Calculated properties

| Compound | Symmetry | Case | Theory | Remark | Result | experiment |
|---|---|---|---|---|---|---|
| Rb2Ag2ZrSe2Te2 | C2 | cesium incorporated on the rubidium sublattice (Cs_Rb), 1 of 8 replaced | r²SCAN | - | lattice parameter a 6.415 Å; length of lattice vector b 14.57 Å; c 6.407 Å; average distance from the impurity site to the 18 nearest atoms 4.156 Å; volume change per atom 0.804 % | - |
| Pb7S5SeTe | Cm | - | r²SCAN | - | lattice parameter a 7.450 Å; length of lattice vector b 4.301 Å; c 24.69 Å | - |
| InAl5N4As2 | R3 | B substituting for Al (site 2 of 3), 1 in 10 | r²SCAN | - | lattice parameter a 5.946 Å; c 18.33 Å; average distance from the impurity site to the 3 nearest atoms 1.554 Å; volume change per atom -1.823 % | - |
| HfPd2Si2 | I4/mmm | - | r²SCAN | - | lattice parameter a 3.907 Å; c 10.22 Å | - |
| Fe2B | I4/mcm | Ga substituting for B, 12.5% Ga | PBEsol | - | lattice parameter a 5.081 Å; c 4.221 Å; average distance from the impurity site to the 10 nearest atoms 2.278 Å; volume change per atom 5.527 % | - |
| Zr2Si (dizirconium silicide) | I4/mcm | tin incorporated on the zirconium sublattice (Sn_Zr), 1 of 16 replaced | r²SCAN | - | lattice parameter a 6.643 Å; c 5.281 Å; average distance from the impurity site to the 15 nearest atoms 3.247 Å; volume change per atom 0.075 % | - |
| scandium copper indium oxide ScCu2InO4 | C2/m | nickel incorporated on the copper sublattice (Ni_Cu) (site 2 of 3), 1 of 8 replaced | r²SCAN | - | lattice parameter a 11.60 Å; length of lattice vector b 3.260 Å; c 11.33 Å; average distance from the impurity site to the 2 nearest atoms 1.811 Å; volume change per atom 0.035 % | - |
| Ca3V2O8 (calcium orthovanadate) | C2/m | - | r²SCAN | - | lattice parameter a 9.828 Å; length of lattice vector b 5.497 Å; c 6.834 Å | - |
| Ca5Zn3 intermetallic | Fmmm | silver incorporated on the zinc sublattice (Ag_Zn) (site 2 of 3), 1 of 12 replaced | r²SCAN | - | lattice parameter a 11.05 Å; length of lattice vector b 11.05 Å; c 15.44 Å; d_avg (doped site to nearest atom) 2.626 Å; volume change per atom 0.038 % | - |
| In15GeN12As4 | Fmm2 | - | r²SCAN | - | lattice parameter a 14.85 Å; length of lattice vector b 14.88 Å; c 10.41 Å | - |
| Ga3AlN3P | R3m | arsenic incorporated on the nitrogen sublattice (As_N), 16.7% As-doped | r²SCAN | - | lattice parameter a 6.879 Å; c 8.474 Å; average distance from the impurity site to the 4 nearest atoms 2.293 Å; volume change per atom 10.08 % | - |
| TaIr intermetallic | Pmma | germanium incorporated on the iridium sublattice (Ge_Ir) (site 1 of 2), 1 of 12 replaced | r²SCAN | - | lattice parameter a 13.80 Å; length of lattice vector b 2.855 Å; c 4.829 Å; average distance from the impurity site to the 12 nearest atoms 2.828 Å; volume change per atom -0.043 % | - |
| Ba4GeP | P4/mmm | - | r²SCAN | - | lattice parameter a 5.558 Å; c 7.837 Å | - |
| sodium gallium telluride NaGaTe2 | I-42d | iodine incorporated on the tellurium sublattice (I_Te), 1 of 16 replaced | r²SCAN | - | lattice parameter a 7.095 Å; c 10.96 Å; average distance from the impurity site to the 2 nearest atoms 2.863 Å; volume change per atom 2.145 % | - |
| zirconium cobalt germanide Zr4Co7Ge6 | Im-3m | antimony incorporated on the germanium sublattice (Sb_Ge), 1 of 12 replaced | r²SCAN | - | lattice parameter a 7.865 Å; average distance from the impurity site to the 5 nearest atoms 2.527 Å; volume change per atom 1.524 % | - |
| orthorhombic copper germanate | - | platinum incorporated on the copper sublattice (Pt_Cu), 1 of 6 replaced | r2SCAN+rVV10 | not the ground state | lattice parameter a 8.148 Å; length of lattice vector b 2.964 Å; c 4.966 Å; average distance from the impurity site to the 4 nearest atoms 2.021 Å; volume change per atom 2.804 % | - |
| chalcopyrite-type zinc silicon phosphide | - | rhodium incorporated on the silicon sublattice (Rh_Si), 1 of 8 replaced | r²SCAN | - | lattice parameter a 5.380 Å; c 10.43 Å; average distance from the impurity site to the 4 nearest atoms 2.264 Å; volume change per atom 0.028 % | - |
| Mg2Au9Zn intermetallic | P4/mmm | - | r²SCAN | - | lattice parameter a 4.077 Å; c 12.31 Å | - |
| WMo2VS8 | P3m1 | Br substituting for S (site 4 of 8), 1 in 24 | r2SCAN+D3(BJ) | - | lattice parameter a 3.173 Å; c 24.67 Å; average distance from the impurity site to the 3 nearest atoms 2.555 Å; volume change per atom 0.731 % | - |
| M'-type gadolinium tantalate | - | hafnium incorporated on the tantalum sublattice (Hf_Ta), 25% Hf-doped | PBEsol | - | lattice parameter a 5.170 Å; length of lattice vector b 5.455 Å; c 5.336 Å; average distance from the impurity site to the 6 nearest atoms 2.102 Å; volume change per atom 0.294 % | - |
| Nb5GaSb2 | C2/c | Si substituting for Ga, 1 in 4 | PBEsol | - | lattice parameter a 11.70 Å; length of lattice vector b 10.49 Å; c 5.171 Å; average distance from the impurity site to the 10 nearest atoms 2.687 Å; volume change per atom -0.346 % | - |
| Cr3Si (trichromium silicide) | Pm-3n | antimony incorporated on the silicon sublattice (Sb_Si), 1 of 8 replaced | r²SCAN | - | lattice parameter a 4.509 Å; average distance from the impurity site to the 12 nearest atoms 2.612 Å; volume change per atom 2.490 % | - |
| sodium indium bismuth iodide Na2InBiI6 | R3 | - | r²SCAN | - | lattice parameter a 8.072 Å; c 22.36 Å | - |
| InB4Sb5 | Cm | - | r²SCAN | - | lattice parameter a 6.726 Å; length of lattice vector b 19.63 Å; c 3.840 Å | - |
| LaMnAl11 intermetallic | P-1 | zinc incorporated on the aluminum sublattice (Zn_Al) (next to 10 Al), 1 of 22 replaced | r²SCAN | - | lattice parameter a 5.202 Å; length of lattice vector b 6.860 Å; c 7.063 Å; average distance from the impurity site to the 10 nearest atoms 2.750 Å; volume change per atom -0.638 % | - |
| D019 MoIr3 | - | indium incorporated on the molybdenum sublattice (In_Mo), 25% In-doped | r²SCAN | - | lattice parameter a 5.538 Å; c 4.431 Å; average distance from the impurity site to the 12 nearest atoms 2.785 Å; volume change per atom 1.790 % | - |
| BaFe2Al9 intermetallic | P6/mmm | - | PBEsol | - | lattice parameter a 7.941 Å; c 3.895 Å | a = 8.04 Å |
| Si (silicon) | P222_1 | - | HSE06 | - | lattice parameter a 5.415 Å; length of lattice vector b 12.94 Å; c 5.310 Å | - |
| hafnium tin germanide Hf4SnGe | P4/mcc | - | r²SCAN | - | lattice parameter a 6.739 Å; c 5.452 Å; mass density 12.14 g/cm^3; average nearest-neighbor distance 2.794 Å; shortest nearest-neighbor distance 2.726 Å | - |
| Co3PdNi4 | Pmm2 | - | r²SCAN | - | lattice parameter a 2.515 Å; length of lattice vector b 3.510 Å; c 10.17 Å | - |
| β-cobalt pyrophosphate | - | - | r²SCAN | - | lattice parameter a 6.522 Å; length of lattice vector b 8.348 Å; c 4.473 Å | - |
| FeRhCu2 intermetallic | I-4m2 | - | r²SCAN | - | lattice parameter a 3.736 Å; c 7.096 Å; mass density 9.587 g/cm^3; average nearest-neighbor distance 2.576 Å; shortest nearest-neighbor distance 2.576 Å | - |